Simulation summary

crystal & symmetry & case & experimental value & theory & remark & result \\
\hline
ZrSn4S10 (zirconium tin sulfide) & #12 & - & - & HSE06+D3(BJ) & - & calculated band gap 1.67 eV \\
ZrPt5As & P4/mmm & - & - & LDA & - & density of states within about 0.4 eV of the Fermi level 0.417 states/eV per atom \\
AgRa2ReS4O2 & #139 & - & - & PBEsol & - & formation energy -1.21 eV/atom \\
MgVSiO5 & #9 & - & - & MGGAC & - & largest spin moment on one atom 1.029 μB \\
Ta2NiGe (tantalum nickel germanide) & #11 & (100) surface plane, 9.6 Å thick & - & HSE06 & - & density of states within about 0.2 eV of the Fermi level 0.486 states/eV per atom \\
Ca-Zn-Ga-Sn compound Ca2Zn3Ga4Sn & #115 & neutral Ga vacancy (site 2 of 3), 30-atom cell, μ_i = μ_i(pure element) & - & AM05 & doubtful: it includes the strain energy of another functional's geometry & formation energy 1.37 eV \\
CoMoP2 (cobalt molybdenum phosphide) & #194 & neutral antisite Mo on the P sublattice, 32 atoms/cell & - & r2SCAN+rVV10 & - & density of states within about 0.4 eV of the Fermi level 0.362 states/eV per atom \\
TaSn2S4Se2 & P1 & neutral Sn vacancy (next to 3 S and 3 Se), 36-atom cell & - & r2SCAN+D3(BJ) & - & density of states within about 0.4 eV of the Fermi level 0.122 states/eV per atom \\
2H-YCuO2 & P63/mmc & Cd substituting for Cu, 1 in 8 & - & vdW-DF-cx & - & net spin moment of the cell 0.938 μB; largest spin moment on one atom 0.320 μB \\
Pb7S5SeTe & #44 & neutral Se self-interstitial, 28 atoms/cell & - & HSE06 & doubtful: the cell may not be fully relaxed & calculated gap between filled and empty levels 0.000 eV \\
Hf3Pt2NiAl3 & P-62m & (10-10) surface, 18.3 Å film & - & HSE06 & - & calculated band gap 0.00 eV \\
Sc2InAl3N6 (scandium indium aluminum nitride) & #164 & neutral N self-interstitial, 48 atoms/cell & - & optPBE-vdW & - & calculated widest gap near the Fermi level 0.975 eV; calculated gap between filled and empty levels 0.000 eV \\
Au-Ag-Cu-Sn compound Au4AgCu2Sn5 & #156 & substitutional Pt on the Au site (site 2 of 4), 1 in every 12 substituted & - & PBEsol & - & substitution energy -0.74 eV \\
B2NP (110) surface & #26 & 10.0 Å thick & - & HSE12 & - & ionization potential 5.82 eV \\
Ga2TeSe & #156 & two-dimensional structure, number of layers: 2 & GaTe0.5Se0.5 (alloy, monoclinic, C2/m): band gap = 1.8 eV (nanostructure, photoluminescence) & rev-vdW-DF2 & - & calculated band gap 0.81 eV \\
SrS3 (strontium sulfide) & #113 & - & - & PET-MAD-S 1.6 (machine-learned potential) & - & shear modulus (Hill average) 23.04 GPa; Young's modulus (Hill average) 58.65 GPa; elastic constant C11 70.06 GPa; elastic constant C12 48.64 GPa; elastic constant C13 20.39 GPa; elastic constant C33 72.04 GPa \\